Compound; Space group; experimental value; Method; Volume [Å³/atom]
La₂MnVO₆; R3̄; -; r²SCAN+U; 12.4
ScFe6Ga6; P6/mmm; ScFe6Ga6 (Immm): volume = 13.99 Å³/atom (diffraction); r²SCAN; 13.9